First-principles data

Compound & Symmetry & Case & Method & Result & experimental value \\
\hline
CoNi$_3$SiGe & P3m1 & under 6 GPa pressure & DFT (r2SCAN) & lattice constant a 3.875 angstrom; c 4.934 angstrom; calculated density 8.688 g cm⁻³; nearest-neighbor distance averaged over all atoms 2.304 angstrom; minimum distance from Co to its nearest neighbors 2.425 angstrom; longest Co bond length in the first coordination shell 2.607 angstrom & - \\
tungsten diarsenide & C2/m & +2.4% equibiaxial strain in (001) & DFT (r2SCAN) & lattice constant a 9.295 angstrom; lattice constant b 3.431 angstrom; c 7.640 angstrom; calculated density 10.51 g cm⁻³; nearest-neighbor distance averaged over all atoms 2.581 angstrom; minimum distance from As to its nearest neighbors 2.499 angstrom & WAs2 (C2/m): a = 9.079, b = 3.318, c = 7.692 Å (on the paper's own axes) \\
La$_5$Zn$_2$Sn & I4/mcm & - & DFT (r2SCAN) & lattice constant a 8.617 angstrom; c 13.26 angstrom; calculated density 6.369 g cm⁻³; nearest-neighbor distance averaged over all atoms 3.201 angstrom & a = 8.328, c = 14.334 Å (293 K, diffraction) \\
trigonal iron thiogallate & - & spins antiparallel between neighbouring (0001) planes & rev-vdW-DF2 & lattice constant a 3.623 angstrom; c 12.22 angstrom; calculated density 3.867 g cm⁻³; nearest-neighbor distance averaged over all atoms 2.287 angstrom & FeGa2S4 (P-3m1): a = 3.654, c = 12.056 Å (diffraction) \\